Simulation summary

Formula; Symmetry; System; Theory; Remark; Result; experiment
L12 La3In; -; (110) in-plane biaxial strain of +1%; r²SCAN; -; calculated energy gap 0.0 eV; unstrained La3In (Pm-3m): band gap 0 eV (a metal, no gap)
TaRuS4; No. 14; under 15 GPa; r²SCAN; -; volume per atom 15 Å3/atom; -
Ti3IrSi4; Pm; -3% uniaxial strain along [001]; GGA-PBEsol; -; "unit-cell parameter a 4.927 angstrom; b lattice parameter 3.813 angstrom; c lattice constant 5.954 angstrom; density ρ 6.656 g/cm^3; mean NN distance 2.485 angstrom; shortest Si–X distance (X in the first shell) 2.441 angstrom"; -
Hf2Zr2S3Se5; -; ultrathin sheet; HSE; -; calculated E_g^dir 1.286 eV; -
Pt3GeSi; No. 63; (001) in-plane biaxial strain of -3%, no out-of-plane cell relaxation; MACE-MPA-0 (machine-learned potential); -; "strain energy 41.02 meV per atom; avg. in-plane stress (+ = tension) -15.33 GPa"; -
La2PbTiO6; R-3; -; GGA-PBEsol; without LO-TO splitting; ω_max(Γ) 641 cm^-1; -
SnCSi2O8; No. 65; -; GGA-PBEsol; -; conduction-band effective mass 0.32 mₑ; -
ZrSiO4; F-43m; -; MACE-MPA-0 (machine-learned potential); -; volume per atom 24 Å3/atom; ZrSiO4 (I41/amd): volume 10.91 Å³/atom (diffraction)
Mg3B5C; No. 38; -; SevenNet-0 (machine-learned potential); -; E_f -0.2 eV per atom; -
MgZnO2; P-4m2; +1% biaxial strain in the (001) plane, other dimensions held; MS2; -; calculated energy gap 1.9 eV; MgZnO2 (alloy, P63mc): band gap 4.5 eV (film)
CdZn5S5Se; No. 156; (11-20) in-plane biaxial strain of +2%; Stillinger-Weber (force field); -; volume per atom 22 Å3/atom; -
AgBSi; No. 194; -; GGA-PBE; doubtful: it includes the strain energy of another functional's geometry; E_f 0.4 eV per atom; -
AuAg; No. 6; -; r²SCAN; -; DOS within ~0.2 eV of E_F 0.241 states/eV per atom; -
MnSe; Fm-3m; -; r²SCAN; -; calculated energy gap 0.0 eV; MnSe (NaCl type, Fm-3m): band gap 2.5 eV
Ge2SeTe; -; sheet, -1% uniaxial strain in its plane, at right angles to a shortest lattice vector; PBE0@PBE; -; calculated E_g^dir 1.692 eV; -
AlYO3; P3m1; -; DFT-LDA; -; directionally averaged hole effective mass (harmonic mean) 1.248 mₑ; -
Sn2Ge5Si5; P3m1; -; GFN1-xTB (tight binding); -; volume per atom 25 Å3/atom; -
SrFe2P2; No. 139; -; GGA-PBE; -; DOS within ~0.2 eV of E_F 0.526 states/eV per atom; -
cubic AlBiO3; -; under 2.5 GPa; PET-OMat-S+D3(BJ) (machine-learned potential); -; volume per atom 11 Å3/atom; -
InGaAsSb; No. 160; -; r²SCAN; -; volume per atom 29 Å3/atom; -
ordered NiGe0.25Si0.75; No. 6; (001) in-plane biaxial strain of -1.2%; GGA-PBEsol; -; volume per atom 12 Å3/atom; -
Al; No. 225; -; GGA-PBE; -; volume per atom 16 Å3/atom; volume 16.41 Å³/atom (diffraction)
MgOsO3; No. 148; -; PET-OMat-S (machine-learned potential); -; bulk modulus 175 GPa; -
L21 Ni2MnGa; -; -; GGA-PBEsol; -; volume per atom 12 Å3/atom; -
Pt2ZnSe3; P-3m1; -; GGA-PBE; -; calculated energy gap 0.0 eV; -
BaGaAlTe4; No. 23; -; GGA-PBE; -; directionally averaged hole effective mass (harmonic mean) 0.330 mₑ; -
Hg3Bi2S2Cl8; No. 12; -; PBE0@PBE; -; calculated energy gap 4.7 eV; optical gap 3.26 eV (at an unstated temperature, by optical measurement)
In2Ga2SbBi3; Pm; -2.4% biaxial strain in the (001) plane; GGA-PBEsol; -; "unit-cell parameter a 4.636 angstrom; b lattice parameter 4.674 angstrom; c lattice constant 9.823 angstrom; density ρ 8.722 g/cm^3; mean NN distance 2.957 angstrom; shortest Ga–X distance (X in the first shell) 2.889 angstrom"; -
Ti2CN; No. 8; -; GGA-PBE; -; DOS within ~0.4 eV of E_F 0.314 states/eV per atom; -
LuAlTa2O8; No. 3; -; GGA-PBE; -; volume per atom 12 Å3/atom; -
K3Ta2NbSe9; P4/mmm; -; GGA-PBEsol; -; calculated energy gap 0.0 eV; -
Mn3Co2Ni; P4/mmm; -1.6% biaxial strain in the (001) plane; GGA-PBE; -; calculated energy gap 0.0 eV; -